## Lu16TaV15O64 in I-4m2, No. 119
r²SCAN results
magnetic moment: 0.0 μB per atom

## Ca2BN2F in Pnma, No. 62
r²SCAN results
mean atomic volume: 14 Å³/atom
measured: volume = 13.91 Å³/atom (diffraction)

## Sc3HfTa2N6 in Cmcm, No. 63, V_N×, nitrogen-rich environment
r²SCAN results
energy of formation: 3.7 eV

## SnSb2Te3 in P-3m1, No. 164
r²SCAN results
formation energy E_f of the most favorable swap defect between two different elements: -0.09 eV

## VO(AsO4) in P21/c, No. 14
r²SCAN results
ε_elec from r2SCAN: 4.19

## HfZr2N4 in Pnma, No. 62
HSE06 results
calculated Eg: 0.6 eV

## ScRhTe in F-43m, No. 216
DD-RSH-CAM with spin-orbit coupling results
calculated Eg: 0.8 eV

## Ti6ZnSb in P-6m2, No. 187, (20-21) face
PBEsol results
specific surface energy: 1.8 J m⁻²

## TiWB in Cmcm, No. 63
r²SCAN results
compression modulus: 251 GPa

## Tm13In2 in P-1, No. 2, (11-2) face
r²SCAN results
vacuum work function: 3.4 eV

## Nb3MoSe8 in P63/mmc
r2SCAN+rVV10 results
remark: the magnetic order is undecided
magnetic moment: 0.0 μB per atom

## palmierite-type Ba3Nb2O8 in R-3m, (01-15) surface
the study of adsorption in HSE06+D4 (starting from r2SCAN's structures) results
energy of adsorption of CO from the D4-corrected HSE06 hybrid functional: -0.29 eV

## Ba2Lu(BO3)2Cl in P21/m
HSE06 with spin-orbit coupling results
Eg,dir − Eg (HSE06+SOC): 0.11 eV
HSE06 energy gap without minus with spin-orbit interaction: 0.00 eV

## B3 CaS
r2SCANh results
calculated Eg: 4.7 eV
measured: CaS (Fm-3m): band gap = 4.4 eV

## Zr5AgPb3 in P63/mcm, No. 193, (10-10) face
r²SCAN results
E_ads(F) from r2SCAN: -2.701 eV

## Cu2In2TeS3 in C2, No. 5
HSE06 results
p-type Fermi surface complexity factor calculated with the HSE06 hybrid functional: 0.9
hole mass mh along the lowest-mass direction with the HSE06 hybrid functional: 0.54 m₀
largest principal hole effective mass (HSE06): 1.51 m₀
minimum same-k energy spacing between the topmost valence band and the next near the valence band maximum in HSE06: 0.05 eV
assured p-type complexity factor at the HSE06 level: 0.9
assured HSE06 hole DOS effective mass: 0.77 m₀

## Cu16Mg7PdGe8Te32 in I-42m, No. 121
r2SCAN+rVV10 results
magnetic moment: 0.0 μB per atom

## Ca2PI in R-3m, No. 166
r²SCAN results
compression modulus: 36 GPa

## HgAu2Se2 in C2/m, No. 12
HSE06 results
calculated Eg: 1.9 eV

## Li2Cu3Ge in R-3m, No. 166
r2SCAN+rVV10 results
formation energy from the elements: -0.2 eV/atom

## Ho4Ni10Al21 in C2/m
r²SCAN results
remark: 4f moments left out
magnetic moment: 0.0 μB per atom

## Pb27Ti2WO33 in P1, No. 1
r2SCAN+rVV10 results
compression modulus: 42 GPa

## InGe2Bi in I-42d, compare: elements
PBEsol results
volume calculated with the PBEsol functional: 30.51 Å³/atom
energy of formation ΔEf (GGA-PBEsol): 0.192 eV/atom

## SrCaSn in Pnma, No. 62
a fit to the RPA's screening (on r2SCAN's bands) results
range-separation parameter μ: 1.11 Å⁻¹

## BaLaAgTe3 in Cmcm, No. 63
HSE06 results
calculated Eg: 1.6 eV

## Ir3Se8 in R-3, No. 148
RPBE results
RPBE Ead(OH): 0.34 eV
RPBE Ead(OOH): 3.57 eV

## Sr16GaRh7Ta8O48 in I4/m, No. 87, (001) face
r²SCAN results
specific surface energy: 1.4 J m⁻²

## scheelite-type NaNdW2O8 in I-4, No. 82
HSE06 results
remark: 4f levels left out
calculated Eg: 5.5 eV

## LiGeON in Pca21, No. 29
r2SCAN+rVV10 results
shear modulus of elasticity: 69 GPa
Young's modulus (Y): 168 GPa

## MnGa7(BF4)8 in P1, No. 1, (010) face
r²SCAN results
remark: perhaps lowered by a distortion
specific surface energy: 0.1 J m⁻²

## SrSnS3 in Pnma, No. 62
r2SCAN+rVV10 results
shear modulus of elasticity: 33 GPa
Young's modulus (Y): 83 GPa

## alpha-BeO, Cu_i
r2SCAN, against HSE06's band edges results
donor ionization energy: 2.47 eV
defect acceptor level above the valence band edge: 7.73 eV
depth ΔE of the deepest defect level from the closer of Ec and Ev: 3.00 eV